Simulation summary

Experimentally, FeGe (P6/mmm) has an ordered moment of 1.7 μB (for Fe, roughly). With HISS, we obtain for hexagonal FeGe [P6/mmm] a density of states within about 0.2 eV of the Fermi level of 0.256 states/eV per atom, a spin polarisation near the Fermi level of 11.35 % and a largest spin moment on one atom of 2.995 μB. Calculations on HfNbMo [Imma] with GGA-PBEsol yield a formation energy of -0.09 eV per atom. Calculations on CuInSiGeO6 [R3] with HISS yield a volume of 9.2 Å³ per atom. Calculations on TaCo2Ru [P4/mmm] with SevenNet-0 (machine-learned potential) yield a highest zone-centre vibration of the computed cell of 226.5 cm⁻¹ and an energy of mixing from TaCo3 and TaRu3 in the Pm-3m structure of 30.13 meV/atom.